When KLaPbF6 (P3) is calculated with SevenNet-0 (machine-learned potential) (remark: without LO-TO splitting), the top optical phonon is 366 cm⁻¹.

We ran r2SCAN on In2Al2PAs3 (P3m1) (+2.4% biaxial strain in the (10-10) plane) (remark: without LO-TO splitting) and found that its top optical phonon is 404 cm⁻¹.

When Ga4AlP3As2 (R3m) is calculated with r2SCAN (remark: without LO-TO splitting), the top optical phonon is 448 cm⁻¹.

When boron nitride (BN) (Fmm2) (+5.4% shear strain between [001] and [010]) is calculated with r2SCAN+rVV10 (remark: without LO-TO splitting), the top optical phonon is 1372 cm⁻¹. As measured, unstrained BN (hexagonal, P63/mmc) has a highest zone-centre phonon of 1370 cm⁻¹ (Lorentz oscillator parameters from literature infrared data).

When Sc3Y2GaN6 (P-6m2) is calculated with r2SCAN (remark: without LO-TO splitting), the top optical phonon is 782 cm⁻¹.

When CaLaPdGa (F-43m) is calculated with HSEsol (remark: without LO-TO splitting), the top optical phonon is 182 cm⁻¹.

We ran HSE06 on Cu3InSb2 (I4/mmm) (remark: without LO-TO splitting) and found that its top optical phonon is 215 cm⁻¹.

When Sc3RuAg2 (P4/mmm) (+1% uniaxial strain along [001]) is calculated with r2SCAN (remark: without LO-TO splitting), the top optical phonon is 289 cm⁻¹.

When Ga2Al3P2Sb3 (R3m) is calculated with PBEsol (remark: without LO-TO splitting), the top optical phonon is 374 cm⁻¹.

We ran r2SCAN on Ca3SSe2 (P-3m1) (at 0.5 GPa) (remark: without LO-TO splitting) and found that its top optical phonon is 293 cm⁻¹.

When SrPtO3 (P6_3mc) is calculated with PBEsol+U (remark: without LO-TO splitting), the top optical phonon is 638 cm⁻¹.

When PbCdSSe (P6_3mc) (at 1 GPa) is calculated with rVV10 (remark: without LO-TO splitting), the top optical phonon is 217 cm⁻¹.

When scandium orthoniobate (ScNbO4) (Cmc2_1) is calculated with HSE06 (remark: without LO-TO splitting), the top optical phonon is 979 cm⁻¹.

We ran BEEF-vdW on calcium metaniobate (CaNb2O6) (C2/m) (remark: without LO-TO splitting) and found that its top optical phonon is 836 cm⁻¹. Experiment gives CaNb2O6 (Pbcn) a highest zone-centre phonon of 904 cm⁻¹ (powder, FT-Raman at room temperature).

When ruthenium monoboride (RuB) (P-6m2) (+2.4% biaxial strain in the (11-20) plane) is calculated with PET-OMAD-S (machine-learned potential) (remark: without LO-TO splitting), the top optical phonon is 525 cm⁻¹.

We ran r2SCAN on MgTiCuZn (F-43m) (at 5 GPa) (remark: without LO-TO splitting) and found that its top optical phonon is 314 cm⁻¹.